We ran r²SCAN on the (110) facet of IrPtSi (#216) (9.9 Å slab) and found that its theoretical band-gap energy is 0.00 eV.

We ran r2SCAN+D3(BJ) on Nb2SSiTe (#156) and found that its theoretical band-gap energy is 0.00 eV.

We ran HSE06 on AsBa8H4Sb3 (#107) and found that its theoretical band-gap energy is 1.24 eV.

When the (001) facet of EuNiSi2 (#63) (4.0 Å slab) is calculated with PBEsol+U+SOC (remark: not the ground state), the theoretical band-gap energy is 0.00 eV.

When the (10-10) surface of RhZn2Al6 (P-62m) (6.1 Å film) is calculated with PBEsol+DMFT, the theoretical band-gap energy is 0.00 eV.

When a thin film exposing the (110) face of MoTa4V (~9 Å thick, outermost V replaced by Nb) is calculated with HSE06, the theoretical band-gap energy is 0.00 eV.

We ran r²SCAN on ordered Hf0.5Zr1.5CrMn3 (#160) (remark: doubtful) and found that its theoretical band-gap energy is 0.00 eV.

We ran HSE06 on a thin film exposing the (100) face of HfIr2Sc (t_film ≈ 9 Å, surface ∥ parent {110}_cubic, outermost Ir → Pt) and found that its theoretical band-gap energy is 0.00 eV.

We ran optB86b-vdW on Y3NiAl3Ge2 (P-62m) and found that its theoretical band-gap energy is 0.00 eV.

We ran HISS on the (100) facet of MoO4Ta (#65) (6.9 Å slab) and found that its theoretical band-gap energy is 0.00 eV.

We ran HSE06 on ordered AgAl0.25In0.75Se2 (#5) and found that its theoretical band-gap energy is 1.26 eV.

When the (100) facet of Ag2Au (#71) (10.0 Å slab) is calculated with HSE06, the theoretical band-gap energy is 0.00 eV.

We ran evGW0@r2SCAN on La2O5Pb (#55) and found that its theoretical band-gap energy is 1.95 eV.

We ran r2SCANh on Sb2Te3 (#12) and found that its theoretical band-gap energy is 0.55 eV. In experiments on Sb2Te3 (R-3m), the band gap is 0.28 eV.

When the (001) surface of Ni8ZnSi2 (Immm) (10.6 Å film) is calculated with LDA, the theoretical band-gap energy is 0.00 eV.

When ordered Mg0.25Zn0.75CN2 (#5) is calculated with M06-2X, the theoretical band-gap energy is 7.05 eV.